[PET-OMat-S (machine-learned potential)] Ni7Si4 [P-6m2], -1.5% biaxial strain in the (0001) plane: mean atomic volume = 11 Å³ per atom
[DFT (r2SCAN)] Bi3SbSe3Te3 [Cm]: mean atomic volume = 33 Å³ per atom
[DFT (PBE)] ordered Sn0.25Si0.25Ge0.5 [R-3m], +2.25% (0001) biaxial strain: mean atomic volume = 27 Å³ per atom
[DFT (PBE)] Al6Cu6Lu [Immm], +1.6% (001) biaxial strain: mean atomic volume = 15 Å³ per atom
[DFT (PBEsol)] SnLiNO [Pca21]: mean atomic volume = 13 Å³ per atom
[DFT (PBEsol)] NbZrPbSnO6 [Imm2], uniaxially strained by +3% along [100]: mean atomic volume = 14 Å³ per atom
[DFT (PBEsol)] L12 YAl3 [Pm-3m]: mean atomic volume = 19 Å³ per atom
[PET-OMat-S (machine-learned potential)] ordered Al0.5In0.5N [Pm]: mean atomic volume = 11 Å³ per atom
[DFT (PBEsol)] Ti2LaNaO6 [P4/mmm]: mean atomic volume = 12 Å³ per atom
[PET-OMAD-S (machine-learned potential)] Rb2CdHfSe4 [P-6m2]: mean atomic volume = 33 Å³ per atom
[DFT (r2SCAN)] ordered CdSe0.25Te0.75 [Cm]: mean atomic volume = 34 Å³ per atom
[SevenNet-0 (machine-learned potential)] Fe2SeTe [Pmmn] (remark: doubtful: it relaxed to a cell whose proportions differ from the given one's by over 8%): mean atomic volume = 17 Å³ per atom
[DFT (PBEsol)] Cu2O [Pn-3m], +1.5% uniaxial strain along [111]: mean atomic volume = 13 Å³ per atom [experimental value: unstrained Cu2O (Pn-3m): volume 12.97 Å³/atom (diffraction)]
[PBE+U] Fe3LiO2F6 [P21/c]: mean atomic volume = 11 Å³ per atom
[PET-MAD-S 1.6 (machine-learned potential)] NbTi7C4 [R3m]: mean atomic volume = 13 Å³ per atom
[DFT (PBE)] Hf3Si3N8 [R-3m]: mean atomic volume = 11 Å³ per atom
[DFT (PBEsol)] InGa2As2Sb [P3m1]: mean atomic volume = 27 Å³ per atom
[MACE-MPA-0+D3(BJ) (machine-learned potential)] CuGaI4 [P2/m]: mean atomic volume = 30 Å³ per atom [experimental value: CuGaI4 (I-4): volume 35.91 Å³/atom (diffraction)]
[SevenNet-0 (machine-learned potential)] Ta2O5 [Pmm2] (remark: doubtful): mean atomic volume = 13 Å³ per atom [experimental value: Ta2O5 (Pmmm): volume 12.73 Å³/atom (diffraction)]
[DFT (r2SCAN)] Al3YLa2O9 [P-3m1], uniaxially strained by +0.8% along [11-20]: mean atomic volume = 11 Å³ per atom
[MACE-MPA-0 (machine-learned potential)] TaLa2PO8 [Cm]: mean atomic volume = 13 Å³ per atom
[DFT (PBEsol)] Ti3Sr2BaO9 [P4/mmm], -0.8% (001) biaxial strain: mean atomic volume = 12 Å³ per atom
[PBE+D3(BJ)] Bi3AlGa2 [P63mc]: mean atomic volume = 33 Å³ per atom
[SevenNet-0 (machine-learned potential)] ordered NiGe0.25Si0.75 [Pm], uniaxially strained by +0.5% along [100]: mean atomic volume = 13 Å³ per atom